Computed values

1. Ge2 Mo1 Ni3 Si2 in Pm, no. 6: PET-OMat-S (machine-learned potential) (remark: without LO-TO splitting) highest-frequency Γ mode without LO–TO splitting 375 cm-1
2. L10 NiFe in P4/mmm, -1.5% biaxial strain in the (001) plane: EAM (force field) (remark: without LO-TO splitting) highest-frequency Γ mode without LO–TO splitting 501 cm-1
3. ordered Si0.125Ge0.875 in Pmm2, no. 25, shear strain of +0.75% between the [100] and [010] directions: MACE-MPA-0 (machine-learned potential) (remark: without LO-TO splitting) highest-frequency Γ mode without LO–TO splitting 346 cm-1
4. wurtzite tin monocarbide in P63mc, no. 186: GGA-PBEsol (remark: without LO-TO splitting) highest-frequency Γ mode without LO–TO splitting 636 cm-1
5. chalcopyrite magnesium silicon nitride: CHGNet 0.3.0 (machine-learned potential) (remark: without LO-TO splitting) highest-frequency Γ mode without LO–TO splitting 747 cm-1 [expt.: MgSiN2 (wurtzite-derived orthorhombic, Pna21): highest zone-centre phonon 1026 cm⁻¹ (powder, Raman)]
6. WMoO6 in P4/n: GGA-PBE (remark: without LO-TO splitting) highest-frequency Γ mode without LO–TO splitting 1013 cm-1
7. Co3 Fe1 Ni3 Pd1 in P4mm, no. 99: PET-OMat-S (machine-learned potential) (remark: without LO-TO splitting) highest-frequency Γ mode without LO–TO splitting 263 cm-1
8. ordered CdS0.4Se0.2Te0.4 in R3m, no. 160, ε = -2.25% along [0001], all other strain components zero: GGA-PBEsol (remark: without LO-TO splitting) highest-frequency Γ mode without LO–TO splitting 284 cm-1